Simulation summary

[r2SCAN meta-GGA] zinc-blende MgTe, +1.6% equibiaxial strain in (001): D_calc = 3.705 g/cm³, average nearest-neighbor distance = 2.808 angstrom, shortest bond length from Mg to its first coordination sphere = 2.808 angstrom, maximum distance from Mg to its first-shell neighbors = 2.808 angstrom, ε⊥ (normal to the (001) plane) = -2.236 % [expt.: unstrained MgTe (wurtzite, P63mc): density 3.85 g/cm³]
[DFT-LDA] Sr2Sn4Sb3As (Cm, no. 8) (remark: doubtful: the gap is so narrow that the bands may be crossed or inverted): calculated Eg = 0.08 eV
[HSE06+D3(BJ)] SnHfNb2S8 (P2/m, no. 10): calculated Eg = 0.00 eV
[r2SCAN meta-GGA] BaPdTe (I41md, no. 109): effective mass of electrons = 0.15 m0
[GGA-PBEsol] Co2SnGe2 (P-3m1, no. 164): bulk modulus B = 137 GPa
[GGA-PBEsol] hexagonal diamond Si (remark: without LO-TO splitting): maximum zone-center phonon frequency (no LO-TO splitting) = 503 cm⁻¹ [expt.: highest zone-centre phonon 516 cm⁻¹ (4-layer polytype, powder, Raman at room temperature)]
[DFT-LDA] dehydroxylated pyrophyllite (Al2Si4O11) (P-1, no. 2), [010] axis strained uniaxially by +1.5%: calculated direct band gap = 4.225 eV
[r2SCAN meta-GGA] CsNS3 (R3m, no. 160): lowest optical-branch frequency at the BZ center (negative for an imaginary mode) = 58.04 cm⁻¹
[HSE06 hybrid DFT] AgAcPH (P4/nmm, no. 129): heat of formation = -0.84 eV per atom
[GGA-PBEsol] TaNbPt2Zn8 (C2/m): heat of formation = -0.11 eV per atom
[r2SCAN meta-GGA] CaZnSn (P63mc): cell length a = 4.645 angstrom, c lattice constant = 7.577 angstrom, D_calc = 5.259 g/cm³, average nearest-neighbor distance = 2.859 angstrom, shortest bond length from Sn to its first coordination sphere = 2.770 angstrom, maximum distance from Sn to its first-shell neighbors = 3.419 angstrom [expt.: a = 4.655, c = 7.628 Å (diffraction)]
[GGA-PBEsol] ScPO4 (P21/c): lowest optical-branch frequency at the BZ center (negative for an imaginary mode) = -45.36 cm⁻¹, mean clamped-ion dielectric constant = 4.637, static refractive index n(0) averaged over directions = 2.153
[r2SCAN meta-GGA] L10 AuCu (P4/mmm, no. 123), +2% axial strain along [110] at fixed cross-section: density of states within about 0.2 eV of the Fermi energy = 0.292 states/eV per atom, avg. Fermi velocity vF = 9.984 10⁵ m/s, strain-induced change in total energy = 3.455 meV per atom, tension-positive uniaxial stress = 3.675 GPa
[GGA-PBEsol] CdB2C2 (Pnnm, no. 58): calculated Eg = 0.00 eV
[r2SCAN meta-GGA] Y5ScN6 (C2/m, no. 12): volume = 14.1 A^3/atom
[PET-OMAD-S (machine-learned potential)] ScZr5 (P-62m, no. 189): elastic constant C44 = 30.01 GPa, νH = 0.317, longitudinal acoustic velocity (polycrystalline average) = 4.566 km/s, isotropic aggregate VS = 2.365 km/s, elastic-constant Debye temperature TD = 279.1 K
[SevenNet-l3i5 (machine-learned potential)] Pt2Ni4Al3Ge3 (I4/mmm, no. 139) (remark: doubtful: it relaxed to a cell whose proportions differ from the given one's by over 8%; without LO-TO splitting): maximum zone-center phonon frequency (no LO-TO splitting) = 321 cm⁻¹
[GGA-PBEsol] YMgB4 (P6/mmm, no. 191), (1,1) superlattice: electron-phonon resistivity at 300 K = 31.6 μΩ·cm
[GGA-PBEsol] Y6SbO12 (R-3, no. 148): bulk modulus B = 157 GPa
[GGA-PBEsol] Na5LiCl3Br3 (P1, no. 1): heat of formation = -1.68 eV per atom
[r²SCAN+D3(BJ)] SnZr3SSe7 (P3m1) (remark: doubtful: two programs disagree under rVV10): hole effective mass (harmonic mean over directions) = 0.313 m0
[r2SCAN meta-GGA] CoPt8 (I4/mmm, no. 139), +1.5% equibiaxial strain in (001) (remark: without LO-TO splitting): maximum zone-center phonon frequency (no LO-TO splitting) = 181 cm⁻¹
[PBEsol+DMFT] La3CuO6 (P2/m, no. 10): largest paramagnetic-state d-shell local moment at long times = 0.000 μB, maximum equal-time d-shell moment = 0.812 μB
[PET-OMat-S (machine-learned potential)] TaNi (P4/mmm, no. 123): volume = 14.3 A^3/atom